Zn2HfSiO6 (space group R3)
functional: OFR2
average electron effective mass: 0.36 mₑ

tetragonal CsFeSb (space group P4/nmm, No. 129)
functional: DFT (LDA)
remark: doubtful: it relaxed to a cell whose proportions differ from the given one's by over 8%
cell volume per atom: 31.9 Å³/atom

orthorhombic Fe$_2$Te (space group Cmcm, No. 63)
functional: HISS
calculated energy gap: 0.00 eV

monoclinic SiO$_2$ (space group P2$_1$, No. 4), +1.5% shear strain between [100] and [010]
functional: hybrid DFT (HSE06)
calculated lowest direct band-gap energy E$_{dir}$: 7.420 eV
m$_h$* (harmonic average over directions): 2.135 mₑ
E$_{strained}$ − E$_{unstrained}$: 0.295 meV atom⁻¹
τ: 0.378 GPa
measured: unstrained SiO2 (P42/mnm): optical gap = 8.75 eV (single crystal, 290 K, optical absorption threshold)

tetragonal Ta$_2$OsIr$_2$NiZn$_2$ (space group P-4m2, No. 115)
functional: DFT (PBEsol)
calculated energy gap: 0.00 eV

trigonal HgTe (space group P3$_2$21, No. 154)
functional: PBE0@PBE
calculated energy gap: 1.66 eV
measured: HgTe (F-43m): band gap = 0 eV (a semimetal, at an unstated temperature)

Ba2La2Cu2Se3S3 (space group Pm), +4.5% biaxial strain in the (001) plane, other dimensions held
functional: PBEsol+D3(BJ)
calculated lowest direct band-gap energy E$_{dir}$: 1.041 eV

tetragonal TiCr$_5$Al$_2$ (space group P-4m2, No. 115)
functional: hybrid DFT (HSE06)
calculated energy gap: 0.00 eV

monoclinic K$_2$Ga$_2$As$_3$ (space group P2$_1$/c, No. 14), +0.75% uniaxial strain along [100]
functional: DFT (r2SCAN)
average electron effective mass: 0.19 mₑ

wurtzite CdO, started as wurtzite
functional: hybrid DFT (HSE06)
cell volume per atom: 16.5 Å³/atom
measured: CdO (Fm-3m): volume = 12.94 Å³/atom (diffraction)

tetragonal Nb$_2$FeIr (space group P4/mmm, No. 123), on the lattice of Hf2FeIr
functional: PBEsol+DMFT
highest long-lived on-site d-electron moment in the paramagnetic (PM) phase: 1.878 μB
largest unscreened (instantaneous) d-shell local moment: 2.318 μB

orthorhombic K$_2$CdSiTe$_4$ (space group Fmm2, No. 42), +0.75% biaxial strain in the (010) plane
functional: DFT (PBEsol)
average electron effective mass: 0.45 mₑ

orthorhombic HMnOF (space group Cmc2$_1$, No. 36)
functional: hybrid DFT (HSE06)
magnetization M: 0.00 Bohr magnetons per atom

trigonal Fe$_3$Co$_4$Pd$_3$ (space group P3m1, No. 156)
functional: hybrid DFT (HSE06)
density of states within about 0.2 eV of the Fermi energy: 0.349 states/eV per atom
spin polarisation near the Fermi level: -35.38 %
maximum local spin moment: 3.216 μB

monoclinic SrLaSn$_4$ (space group P2/m, No. 10)
functional: BEEF-vdW
remark: doubtful: it relaxed to a cell whose proportions differ from the given one's by over 8%
density of states within about 0.2 eV of the Fermi energy: 0.563 states/eV per atom

tetragonal AuBi (space group I4/m, No. 87)
functional: DFT (r2SCAN)
density: 12.50 g cm⁻³
average distance from each atom to its closest neighbor: 2.839 angstrom
lattice constant a: 10.15 angstrom
cell length c: 4.190 angstrom
average distance from the Au site to its 9 nearest neighbors: 2.979 angstrom

rhombohedral CS$_{14}$ (space group R-3m, No. 166), at 0.5 GPa
functional: DFT (LDA)
minimum optical phonon frequency ω$_{min}$ at the Γ point (imaginary modes negative): 48.56 cm⁻¹

monoclinic K$_4$AuI$_2$Cl (space group P2/m, No. 10)
functional: DFT (PBEsol)
cell volume per atom: 38.1 Å³/atom

trigonal NaBaLaBr$_6$ (space group P3, No. 143)
functional: HSE06+BSE
remark: doubtful
binding energy E$_b$ of the lowest-energy direct exciton: 0.976 eV
lowest bright exciton energy: 4.393 eV
refractive index n at 589 nm with electron-hole interaction: 2.049

trigonal SrPbV$_2$O$_8$ (space group P-3, No. 147)
functional: PET-MAD-S 1.6+D3(BJ) (machine-learned potential)
elastic stiffness c44: 28.91 GPa
Poisson's ratio (Voigt–Reuss–Hill average): 0.215
isotropic aggregate V$_P$: 3.404 km/s
aggregate shear-wave velocity V$_S$: 2.050 km/s
Debye temperature from elastic constants: 273.4 K

rhombohedral CsSbTe$_2$ (space group R3m, No. 160), +3.6% shear strain between [0001] and [11-20]
functional: DFT (r2SCAN)
E$_{strained}$ − E$_{unstrained}$: 2.676 meV atom⁻¹
τ: 0.587 GPa

orthorhombic SrLi$_2$Ni (space group Cmcm, No. 63)
functional: DFT (r2SCAN)
cell volume per atom: 22.4 Å³/atom

triclinic La$_2$AgAuO$_4$ (space group P-1, No. 2), +2% uniaxial strain along [010]
functional: DFT (r2SCAN)
average electron effective mass: 0.62 mₑ

hexagonal Ta$_4$AuC$_2$As (space group P-6m2, No. 187)
functional: DFT (r2SCAN)
lattice constant a: 3.260 angstrom
cell length c: 12.63 angstrom
density: 14.57 g cm⁻³
average distance from each atom to its closest neighbor: 2.337 angstrom
min. Ta–1NN distance: 2.183 angstrom
largest Ta–ligand distance in the first coordination shell: 2.221 angstrom

hexagonal CsZnP (space group P-6m2, No. 187), -2.4% uniaxial strain along [1-100]
functional: vdW-DF2
average electron effective mass: 0.09 mₑ

orthorhombic Cu$_2$CdSiTe$_4$ (space group Ama2, No. 40)
functional: MS1
calculated energy gap: 0.54 eV

monoclinic Mg$_2$Cr$_2$O$_7$ (space group C2/m, No. 12), spins up-up-down
functional: DFT (r2SCAN)
magnetization M: 0.06 Bohr magnetons per atom

C10F8 (space group P21/c), at 1 GPa
functional: r2SCAN+D3(BJ)
remark: without LO-TO splitting
highest-frequency Γ mode without LO–TO splitting: 1692 cm⁻¹

rock-salt InSb (space group Fm-3m, No. 225), at 1 GPa
functional: DFT (r2SCAN)
lattice constant a: 6.054 angstrom
density: 7.081 g cm⁻³
average distance from each atom to its closest neighbor: 3.027 angstrom
average distance from the Sb site to its 6 nearest neighbors: 3.027 angstrom
measured: InSb (zincblende, F-43m) at ambient pressure: density = 5780 kg/m³ (298 K)

hexagonal YHCl$_2$ (space group P6$_3$/mmc, No. 194)
functional: r2SCAN+D3(BJ)
cell volume per atom: 19.5 Å³/atom

monoclinic InGa$_2$AlP$_2$N$_2$ (space group P2, No. 3), -2% uniaxial strain along [010]
functional: DFT (r2SCAN)
largest P–ligand distance in the first coordination shell: 2.426 angstrom
strain averaged over the two transverse directions: 0.681 %

tetragonal Mn$_4$Ni$_5$ (space group I4/mmm, No. 139)
functional: MEAM (force field)
remark: not the ground state
G$_{Hill}$: 60.37 GPa
Young's modulus (Voigt–Reuss–Hill average): 161.1 GPa
elastic stiffness c11: 254.0 GPa
elastic stiffness c12: 101.0 GPa
elastic stiffness c13: 133.3 GPa
elastic stiffness c33: 212.8 GPa